BaVO3 (barium vanadium oxide) (Pm-3m, cubic); GGA-PBEsol; theoretical density: 6.536 g/cc; nearest-neighbor distance averaged over all atoms: 2.120 Å; lattice parameter along the a axis: 3.915 Å; mean bond length between the V site and its 6 nearest neighbours: 1.958 Å [experiment: a = 3.943 Å (295 K, Rietveld analysis of diffraction data)]
PbSrCuO3 (lead strontium copper oxide) (Imm2, orthorhombic); SevenNet-l3i5 (machine-learned potential); cell volume per atom: 15.2 A^3/atom
PbSiCSn (R3m, rhombohedral); rev-vdW-DF2; formation energy: 0.23 eV per atom
Ga2SeS (R3m, rhombohedral); PBE+D3(BJ); lattice parameter along the a axis: 3.694 Å; c lattice constant: 23.40 Å; theoretical density: 4.512 g/cc; nearest-neighbor distance averaged over all atoms: 2.418 Å; shortest center-to-vertex distance in the Ga coordination polyhedron: 2.382 Å; longest Ga–neighbour distance in the first coordination sphere: 2.458 Å
Nb2CrCN2 (Immm, orthorhombic), +1.2% (001) biaxial strain; GGA-PBEsol; cell volume per atom: 10.2 A^3/atom
Hg (P6/mmm, hexagonal); GGA-PBE (remark: doubtful); cell volume per atom: 29.5 A^3/atom [experiment: Hg (P21/c): volume = 45.13 Å³/atom (diffraction)]
ZrHf5CN5 (Cm, monoclinic), uniaxially strained by -2.4% along [001], zero transverse strain; GGA-PBEsol; average DOS within approximately ±0.4 eV of the Fermi level: 0.272 states/eV per atom; strain energy per atom: 10.67 meV per atom; uniaxial stress (+ tensile, − compressive): -12.77 GPa
Sc2Se2Te, atomically thin sheet, in-plane strain: +2.4%, biaxial; GGA-PBEsol; valence band maximum below the vacuum level: 5.79 eV
MgNiO2 (magnesium nickel oxide) (C2/m, monoclinic); rigid-ion Morse (force field) (remark: without LO-TO splitting); highest phonon wavenumber at q = 0 (without LO–TO splitting): 706 cm^-1
Hf2Cd intermetallic (I4/mmm, tetragonal); MACE-MPA-0 (machine-learned potential) (remark: without LO-TO splitting); highest phonon wavenumber at q = 0 (without LO–TO splitting): 131 cm^-1
Ge3Si (R3m, rhombohedral); PW91 (remark: without LO-TO splitting); highest phonon wavenumber at q = 0 (without LO–TO splitting): 381 cm^-1
AlBN2 (R3m, rhombohedral); HSEsol; calculated direct gap Eg,dir: 5.196 eV
Sc2CoIrO6 (scandium cobalt iridium oxide) (C2/m, monoclinic); SevenNet-l3i5 (machine-learned potential) (remark: doubtful: it relaxed to a cell whose proportions differ from the given one's by over 8%); bulk modulus: 115 GPa
Pt2CuAl5 intermetallic (Pm, monoclinic), +3% (010) biaxial strain; GGA-PBEsol; cell volume per atom: 14.7 A^3/atom
Mg2RbAsS (I-4m2, tetragonal); GGA-PBE (remark: without LO-TO splitting); highest phonon wavenumber at q = 0 (without LO–TO splitting): 397 cm^-1
In2AlSb3 (indium aluminum antimonide) (Imm2, orthorhombic); r²SCAN; transverse acoustic velocity vT in polycrystalline form: 2.220 km/s; ΘD (elastic): 229.0 K
HfNbN2 (hafnium niobium nitride) (Cm, monoclinic), +1% (001) biaxial strain; r²SCAN; longest N–neighbour distance in the first coordination sphere: 2.393 Å; (001) out-of-plane strain: -0.717 %
HfO2 (P42/nmc), +1.6% uniaxial strain along [100], other dimensions held; MACE-MPA-0 (machine-learned potential); strain energy per atom: 3.033 meV per atom; uniaxial stress (+ tensile, − compressive): 5.282 GPa
glaserite-type Cr2NaK3O8, -2% (10-10) biaxial strain; GGA-PBEsol; strain energy per atom: 3.213 meV per atom; average in-plane stress (tensile positive): -1.488 GPa
In2GaAlSb4 (P3m1); GGA-PBE; C44: 18.80 GPa
Ga4In4SSe7 (P3m1, trigonal), +0.75% (0001) biaxial strain; PBEsol+D3; electron band mass: 0.10 m0
wurtzite GaP (P63mc, hexagonal), +1.6% axial strain in the [11-20] direction; PW91; electron band mass: 0.18 m0 [experiment: unstrained GaP (F-43m): electron mass = 0.35 m_e (298 K)]
AuVMoC2 (gold vanadium molybdenum carbide) (Pnnm, orthorhombic); GGA-PBE; formation energy: 0.42 eV per atom
SrGaAlTe4 (strontium gallium aluminum telluride) (I222, orthorhombic); GGA-PBE; theoretical density: 4.858 g/cc; nearest-neighbor distance averaged over all atoms: 2.782 Å; lattice parameter along the a axis: 6.736 Å; lattice parameter b: 8.372 Å; c lattice constant: 8.421 Å; mean bond length between the Sr site and its 8 nearest neighbours: 3.531 Å
rocksalt ZrN (Fm-3m, cubic); GGA-PBEsol (remark: doubtful); Fermi velocity averaged over the Fermi surface: 10.30 10⁵ m/s
Ti2CSi (R-3m, rhombohedral), -0.8% (0001) biaxial strain; GGA-PBEsol; calculated band gap: 0.00 eV
Sc2InN3 (scandium indium nitride) (P-3m1, trigonal); PET-OMat-S+D3(BJ) (machine-learned potential); formation energy: -1.36 eV per atom
Co3Ge2 (cobalt germanide) (P-6m2, hexagonal), +0.75% axial strain in the [0001] direction; GGA-PBEsol; cell volume per atom: 12.6 A^3/atom
MgNiF4 (Cmmm); PET-OMat-S (machine-learned potential); bulk modulus: 100 GPa
L10 PtNi (P4/mmm, tetragonal); GGA-PBEsol; average DOS within approximately ±0.2 eV of the Fermi level: 1.531 states/eV per atom; Fermi velocity averaged over the Fermi surface: 3.215 10⁵ m/s; electron spin polarization in an energy window around EF: -40.94 %; maximum site-projected spin moment: 0.645 Bohr magnetons; orientationally averaged unscreened plasma frequency: 7.035 eV; ab-plane unscreened plasma frequency: 7.149 eV [experiment: Ni0.5Pt0.5 (alloy, Fm-3m): ordered moment = 0.28 μB (for Ni, magnetic diffuse neutron scattering)]
FePtPdNi (Pmmm), -2% uniaxial strain along [001]; EAM (force field); cell volume per atom: 12.8 A^3/atom
AlVC2 (P63mc); GGA-PBEsol (remark: doubtful); ε∞ (isotropic average): 18.41